First-principles data

We ran PET-OMAD-S (machine-learned potential) on SrCaNCl (space group R3m) and found that its volume per atom is 20 Å³ per atom.

When Cd2HgZnTe4 (space group Amm2) is calculated with DFT (PBEsol), the volume per atom is 33 Å³ per atom.

When K2SCl4Br2 (space group I4/m) is calculated with DFT (PBEsol), the volume per atom is 26 Å³ per atom.

We ran PET-MAD-S 1.6 (machine-learned potential) on Sn4Hg2Se3Te3 (space group Pm) and found that its volume per atom is 32 Å³ per atom.

When Rb2CdF2Cl2 (space group I4/mmm) is calculated with hybrid DFT (HSE06), the volume per atom is 24 Å³ per atom.

When Ga4Al2N3As3 (space group R3) is calculated with DFT (r2SCAN), the volume per atom is 16 Å³ per atom.

When Sb6SeTe8 (space group C2/m) is calculated with r2SCAN+D3(BJ), the volume per atom is 32 Å³ per atom.

When Ta3TiV6W2 (space group R3m) is calculated with DFT (PBEsol), the volume per atom is 15 Å³ per atom.

We ran DFT (r2SCAN) on MoFe2Pt3 (space group P4/mmm) and found that its volume per atom is 14 Å³ per atom.

We ran DFT (r2SCAN) on NbPt2 (space group Fmmm) and found that its volume per atom is 16 Å³ per atom. In the lab, NbPt2 (Immm) shows a volume of 15.60 Å³/atom (diffraction).

We ran DFT (PBEsol) on ordered In0.2Ga0.8Sb (space group Imm2) and found that its volume per atom is 30 Å³ per atom.

When AgCuF6 (space group R-3) is calculated with SevenNet-0+D3(BJ) (machine-learned potential), the volume per atom is 13 Å³ per atom.

When Li3YAs2 (space group P-3m1) is calculated with PET-MAD-S 1.6 (machine-learned potential), the volume per atom is 17 Å³ per atom.

We ran DFT (r2SCAN) on Ag2Ga2SSe3 (space group P1) and found that its volume per atom is 24 Å³ per atom.

We ran DFT (PBEsol) on In2PSb (space group I-42d) and found that its volume per atom is 30 Å³ per atom.

We ran DFT (PBEsol) on Ag2SiTe3 (space group Cmc21) and found that its volume per atom is 29 Å³ per atom.

When CaLa2Zn (space group P4mm) is calculated with DFT (r2SCAN), the volume per atom is 32 Å³ per atom.

We ran DFT (r2SCAN) on Si8C2Sn5Ge (space group Amm2) and found that its volume per atom is 21 Å³ per atom.

When Hf5ZrRuS (space group P1) is calculated with DFT (PBEsol), the volume per atom is 20 Å³ per atom.

When MgCuAgGeO4 (space group I-4) is calculated with vdW-DF-C09, the volume per atom is 13 Å³ per atom.

We ran DFT (r2SCAN) on ordered Sb3Te0.5Se1.5 (space group Pm) and found that its volume per atom is 30 Å³ per atom.

When Rh2AgAu3Zn6 (space group I4mm) is calculated with r2SCAN+SOC, the volume per atom is 15 Å³ per atom.

We ran DFT (r2SCAN) on Ti5NbMo4Co2 (space group I4/mmm) and found that its volume per atom is 15 Å³ per atom.

We ran DFT (r2SCAN) on Ag3O2 (space group R-3m) and found that its volume per atom is 17 Å³ per atom.